{"compound": "monoclinic ordered Ge0.25Si0.75O2", "space_group": "C2, no. 5", "method": "DFT (PBEsol)", "directionally averaged hole effective mass (harmonic mean) [m_e]": 2.383}
{"compound": "tetragonal AgCuCl2", "space_group": "P4/mmm, no. 123", "method": "AM05", "effective mass of electrons [m_e]": 0.27}
{"compound": "natisite-type Li2TiSiO5", "system": "+1.5% (001) biaxial strain, out-of-plane dimension fixed", "method": "r2SCAN meta-GGA", "directionally averaged hole effective mass (harmonic mean) [m_e]": 1.540, "ΔE vs. the undeformed cell [meV per atom]": 4.245, "mean biaxial stress (tension positive) [GPa]": 4.959}
{"compound": "D022 TaAl3", "space_group": "I4/mmm, no. 139", "method": "PET-OMat-S (machine-learned potential)", "V/N [A^3/atom]": 16.0, "experimental value": "volume = 15.75 Å³/atom (293 K, diffraction)"}
{"compound": "hexagonal DyFeCo4", "space_group": "P-6m2, no. 187", "system": "ε_biax = +0.5% in the (0001) plane", "method": "DFT (PBEsol)", "calculated band gap Eg [eV]": 0.00}
{"compound": "monoclinic YGa2AlN4", "space_group": "Pm, no. 6", "system": "ε_biax = -0.8% in the (001) plane", "method": "DFT (PBEsol)", "a [Å]": 5.157, "lattice parameter b [Å]": 3.279, "unit-cell edge length c [Å]": 5.897, "crystal density [g cm⁻³]": 5.185, "mean nearest-neighbor separation [Å]": 1.937, "shortest Y–X distance (X in the first shell) [Å]": 2.134}
{"compound": "3C-SiC", "space_group": "F-43m", "system": "+1.5% biaxial strain in the (111) plane", "method": "PBE0@PBE", "calculated band gap Eg [eV]": 2.82, "experimental value": "unstrained SiC (3C, F-43m): band gap = 2.36 eV (300 K)"}
{"compound": "double perovskite La2CrFeO6", "space_group": "R-3", "system": "-2% uniaxial strain along [0001]", "method": "MACE-MPA-0 (machine-learned potential)", "remark": "not the ground state", "ΔE vs. the undeformed cell [meV per atom]": 3.142, "uniaxial normal stress (compression negative) [GPa]": -4.018}
{"compound": "In3P2Sb", "space_group": "P3m1", "system": "-2% biaxial strain in the (0001) plane", "method": "DFT (PBEsol)", "ΔE vs. the undeformed cell [meV per atom]": 9.334, "mean biaxial stress (tension positive) [GPa]": -2.475}
{"compound": "AlBNAs", "space_group": "R3m", "system": "at 2 GPa", "method": "DFT (PBEsol)", "V/N [A^3/atom]": 12.3}
{"compound": "tetragonal InAgSi2O6", "space_group": "I-42m, no. 121", "method": "GW (G₀W₀@PBEsol)", "calculated band gap Eg [eV]": 1.76}
{"compound": "NbPt3SSe7", "space_group": "Pm", "method": "PBE+D3(BJ)", "V/N [A^3/atom]": 20.4}
{"compound": "monoclinic WMoS2Se2", "space_group": "Cm, no. 8", "system": "shear strain of +3.6% between the [010] and [001] directions", "method": "r2SCAN+D3(BJ)", "static relative permittivity": 12.3}
{"compound": "monoclinic Mo3ReS5Se3", "space_group": "Pm, no. 6", "method": "r2SCAN+rVV10", "density of states N(E) averaged over approximately EF ± 0.4 eV [states/eV per atom]": 0.246}
{"compound": "monoclinic TiZrSe3Te", "space_group": "P21/m, no. 11", "method": "PBE+D3(BJ)", "V/N [A^3/atom]": 23.6}
{"compound": "witherite (BaCO3)", "space_group": "Pnma", "method": "DFT-LDA", "directionally averaged hole effective mass (harmonic mean) [m_e]": 3.402}
{"compound": "Sr2N", "space_group": "R-3m", "method": "DFT (PBEsol)", "a [Å]": 3.798, "unit-cell edge length c [Å]": 20.66, "crystal density [g cm⁻³]": 3.652, "mean nearest-neighbor separation [Å]": 2.582, "shortest N–X distance (X in the first shell) [Å]": 2.582, "d_max from N to its first coordination shell [Å]": 2.582, "experimental value": "a = 3.857, c = 20.696 Å (anti-CdCl2 type, neutron powder diffraction), density = 3.547 g/cm³ (X-ray)"}
{"compound": "monoclinic Cu2Sc2S3Se", "space_group": "C2, no. 5", "method": "GLLB-SC", "effective mass of electrons [m_e]": 1.00}
{"compound": "orthorhombic RhCu2Al3", "space_group": "Fmm2, no. 42", "system": "10 GPa", "method": "r2SCAN meta-GGA", "a [Å]": 4.575, "lattice parameter b [Å]": 8.217, "unit-cell edge length c [Å]": 8.229, "crystal density [g cm⁻³]": 6.676, "mean nearest-neighbor separation [Å]": 2.379, "shortest Cu–X distance (X in the first shell) [Å]": 2.287}
{"compound": "trigonal Si3As4", "space_group": "P31c, no. 159", "system": "ε_biax = -2.4% in the (0001) plane", "method": "DFT (PBEsol)", "remark": "without LO-TO splitting", "ω_max(Γ) [cm-1]": 425}
{"compound": "orthorhombic BN", "space_group": "Fmm2, no. 42", "system": "ε_[100] = -2.4%, uniaxial", "method": "GFN1-xTB (tight binding)", "V/N [A^3/atom]": 9.2, "experimental value": "unstrained BN (F-43m): volume = 5.91 Å³/atom (diffraction)"}
{"compound": "trigonal Al3P2As", "space_group": "P3m1, no. 156", "system": "ε_biax = +0.75% in the (10-10) plane", "method": "DFT (PBEsol)", "remark": "without LO-TO splitting", "ω_max(Γ) [cm-1]": 428}
{"compound": "hexagonal Ir3Ni3GeSi2", "space_group": "P-6, no. 174", "method": "PET-OMat-S (machine-learned potential)", "frequency of the lowest Γ-point optical mode (negative values denote imaginary frequencies) [cm-1]": 71.07}
{"compound": "CrTiCN", "space_group": "Cm", "system": "-1.5% biaxial strain in the (001) plane", "method": "r2SCAN+rVV10", "magnetization M [μB/atom]": 0.00}
{"compound": "K2AuInI6", "space_group": "P4/mmm", "method": "DFT (PBE)", "a [Å]": 5.920, "unit-cell edge length c [Å]": 12.02, "crystal density [g cm⁻³]": 4.540, "mean nearest-neighbor separation [Å]": 3.149, "shortest Au–X distance (X in the first shell) [Å]": 2.960, "d_max from Au to its first coordination shell [Å]": 3.062}
{"compound": "orthorhombic ordered PbGe0.75Sn0.25", "space_group": "Pmm2, no. 25", "method": "DFT (PBEsol)", "density of states N(E) averaged over approximately EF ± 0.2 eV [states/eV per atom]": 0.200}
{"compound": "MgZn4S5", "space_group": "R3m", "system": "-3.6% uniaxial strain along [11-20]", "method": "DFT (PBEsol)", "ΔE vs. the undeformed cell [meV per atom]": 7.409, "uniaxial normal stress (compression negative) [GPa]": -3.240}
{"compound": "monoclinic HfZrSiGe", "space_group": "Pm, no. 6", "method": "rVV10", "density of states N(E) averaged over approximately EF ± 0.2 eV [states/eV per atom]": 0.312}
{"compound": "hexagonal ordered W0.5Mo0.5S2", "space_group": "P-6m2, no. 187", "method": "optB88-vdW", "directionally averaged hole effective mass (harmonic mean) [m_e]": 0.677}
{"compound": "tetragonal TaMoCo6", "space_group": "P4/mmm, no. 123", "method": "PET-OMat-S (machine-learned potential)", "compression modulus [GPa]": 222}
{"compound": "cubic ordered Mg0.5Zn0.5", "space_group": "Fd-3m, no. 227", "method": "DFT (PBEsol)", "density of states N(E) averaged over approximately EF ± 0.2 eV [states/eV per atom]": 0.336, "average vF [10⁵ m/s]": 11.52}
{"compound": "monoclinic MnVNP", "space_group": "Cc, no. 9", "system": "ε_biax = +0.8% in the (001) plane", "method": "MACE-MPA-0 (machine-learned potential)", "ΔE vs. the undeformed cell [meV per atom]": 0.747, "mean biaxial stress (tension positive) [GPa]": 1.344}